First-principles data

HSE06@PBE run on NaNbO3 (space group R3c), +0.75% uniaxial strain along [0001] finished: calculated smallest direct gap = 4.743 eV [lab value: unstrained NaNbO3 (Pbcm): smallest direct gap = 4.45 eV (295 K, spectroscopic ellipsometry)]
DFT-HSE06 run on HfSeTe, isolated sheet, biaxial in-plane strain ε = +1.5% finished: calculated smallest direct gap = 1.303 eV
GLLB-SC run on ordered GeS₀.₂₅Se₀.₇₅ (space group Pm), -2.25% uniaxial strain parallel to [010] finished: calculated smallest direct gap = 1.543 eV
HSEsol run on BaMg₂P₂ (barium magnesium phosphide) (space group P3̄m1), at the lattice parameters of BaCd₂P₂ finished: calculated smallest direct gap = 2.495 eV
DFT-r2SCAN run on KAsGeO (space group R3m) finished: calculated smallest direct gap = 1.077 eV
DFT-PBE run on Pb₂F₂ClBr (space group P4mm), -1.5% uniaxial strain parallel to [100] finished: calculated smallest direct gap = 3.033 eV
GLLB-SC run on ordered Zr₀.₅Ti₀.₅O₂ (space group P2₁/m), pressurized to 9 GPa finished: calculated smallest direct gap = 5.031 eV [lab value: Zr0.5Ti0.5O2 (alloy, Pbcn) at ambient pressure: band gap = 3.65 eV (diffuse reflectance at room temperature)]
DFT-PBE run on In₂AlAsSb₂ (space group Imm2), pressurized to 3 GPa (remark: doubtful: the gap is so narrow that the bands may be crossed or inverted) finished: calculated smallest direct gap = 0.137 eV
PBE0 run on Cu2GaAlO4 (space group P-3m1), +0.5% uniaxial strain along [11-20] finished: calculated smallest direct gap = 4.639 eV
DFT (LDA) run on marcasite-type RuSb2 (space group Pnnm), +1.5% biaxial strain in the (100) plane (remark: doubtful: the gap is so narrow that the bands may be crossed or inverted) finished: calculated smallest direct gap = 0.512 eV [lab value: unstrained RuSb2 (orthorhombic marcasite-type, Pnnm): smallest direct gap = 0.79 eV (single crystal, along c, infrared reflectivity)]
DFT-HSE06 run on HfZrSi₂O₈ (space group I4̄), -1% uniaxial strain parallel to [001] finished: calculated smallest direct gap = 6.378 eV
GFN1-xTB (tight binding) run on wurtzite BAs, under biaxial strain of -2.4% in the (0001) plane finished: calculated smallest direct gap = 2.513 eV [lab value: unstrained BAs (F-43m): smallest direct gap = 4.12 eV (298 K, ellipsometry)]
DFT-PBE run on K3TiF7 (space group P4/mbm) finished: calculated smallest direct gap = 3.189 eV
DFT-HSE06 run on Zn2PCl (space group P3m1) finished: calculated smallest direct gap = 0.432 eV
RPBE run on ordered WS₀.₇₅Se₁.₂₅ (space group P3m1), P3m1 ordering, 30% unlike pairs finished: calculated smallest direct gap = 1.254 eV
DFT-PBEsol run on Li₂BiPF₁₂ (space group P1̄), at the lattice parameters of Li₂BiAsF₁₂ finished: calculated smallest direct gap = 2.227 eV
DFT-PBEsol run on NaAgBr₂ (sodium silver bromide) (space group P4/mmm) finished: calculated smallest direct gap = 2.512 eV
HSEsol run on InN (indium nitride), +2.4% uniaxial strain parallel to [0001] finished: calculated smallest direct gap = 0.555 eV [lab value: unstrained InN (P63mc): band gap = 0.7 eV (300 K, direct)]
DFT-PBEsol run on LiNaClBr (space group R3m) finished: calculated smallest direct gap = 4.478 eV
DFT-r2SCAN run on SnGa₄Se₇ (tin gallium selenide) (space group Pc), -0.5% uniaxial strain parallel to [001] finished: calculated smallest direct gap = 2.146 eV [lab value: unstrained SnGa4Se7 (Pc): band gap = 2.55 eV]
DFT-HSE06 run on Ge₂Si (space group Imm2), pressurized to 4 GPa finished: calculated smallest direct gap = 1.625 eV
mBJ run on KAuO2 (space group Cmcm) finished: calculated smallest direct gap = 2.996 eV
GW (G₀W₀@PBE) run on zinc-blende BP (space group F-43m), -4.5% uniaxial strain along [111], other dimensions held finished: calculated smallest direct gap = 3.822 eV [lab value: BP (F-43m): smallest direct gap = 4.25 eV (film, photo- and electroreflectance)]
PBE0@PBE run on Ga2AlAs3 (space group P3m1), -2.25% biaxial strain in the (0001) plane, other dimensions held finished: calculated smallest direct gap = 2.531 eV